First-principles data

RbDySe2 in R-3m by HSE06 (remark: 4f levels left out) => calculated minimum vertical gap between the valence and conduction bands 3.57 eV
Rb2CuScF6 in Fm-3m by HSE06 => calculated minimum vertical gap between the valence and conduction bands 4.00 eV
BaTh2SeS4 in I4/mcm by HSE06+D3 => calculated minimum vertical gap between the valence and conduction bands 1.73 eV, density 6.76 g/cm3, energy above the convex hull of competing phases 111 meV per atom
Rb2S4Zn3 in #72 by HSE06 => calculated minimum vertical gap between the valence and conduction bands 3.92 eV
yttrium oxyiodide (YOI) in #129 by r2SCAN => calculated minimum vertical gap between the valence and conduction bands 4.30 eV
potassium iodate (KIO3) in #161 by HSE06 => calculated minimum vertical gap between the valence and conduction bands 4.08 eV [experiment: KIO3 (P1): optical gap 4.02 eV (single crystal, 298 K, optical absorption edge)]
tetragonal sodium borohydride in #137 by r2SCAN => calculated minimum vertical gap between the valence and conduction bands 6.89 eV
As4K3NaPd2 in #59 by HSE06 => calculated minimum vertical gap between the valence and conduction bands 1.57 eV
AlFeO8Sb2 in #10 by HSE06 => calculated minimum vertical gap between the valence and conduction bands 3.54 eV, density 5.94 g/cm3
I5PoTa3 in #2 by HSE06 => calculated minimum vertical gap between the valence and conduction bands 1.16 eV
La3Cu3Sb4 in I-43d by HSE06 => calculated minimum vertical gap between the valence and conduction bands 0.57 eV
Tl3ScF6 in C2/c by HSE06 => calculated minimum vertical gap between the valence and conduction bands 5.12 eV
B2CrF2O3 in #8 by HSE06 => calculated minimum vertical gap between the valence and conduction bands 4.49 eV
beta-gallium oxide by PBE => calculated minimum vertical gap between the valence and conduction bands 2.03 eV [experiment: smallest direct gap 4.9 eV (β, ARPES)]
PbF2 in I-42m by HSE06 => calculated minimum vertical gap between the valence and conduction bands 5.28 eV [experiment: PbF2 (CaF2 type, Fm-3m): band gap 5.0 eV (approximate)]
As2Li2Si in #43 by HSE06 => calculated minimum vertical gap between the valence and conduction bands 1.71 eV
O4ScU in #15 by HSE06 => calculated minimum vertical gap between the valence and conduction bands 2.81 eV
Cs3H4NaPd2 in #63 by HSE06 => calculated minimum vertical gap between the valence and conduction bands 1.36 eV
AgAs2Cs5 in #166 by HSE06 => calculated minimum vertical gap between the valence and conduction bands 1.93 eV
Eu2GeS4 in #40 by PBE => calculated minimum vertical gap between the valence and conduction bands 0.19 eV
Cs2HfNa2Te4 in #21 by r2SCAN+rVV10 => calculated minimum vertical gap between the valence and conduction bands 2.33 eV
F2Rb in #139 by PBE0 => calculated minimum vertical gap between the valence and conduction bands 5.32 eV, density 3.36 g/cm3, energy above the convex hull of competing phases -42 meV per atom
Ba2CaCl6 in #14 by HSE06 => calculated minimum vertical gap between the valence and conduction bands 6.84 eV
chalcopyrite cadmium silicon arsenide by HSE06 => calculated minimum vertical gap between the valence and conduction bands 1.43 eV [experiment: band gap 1.55 eV]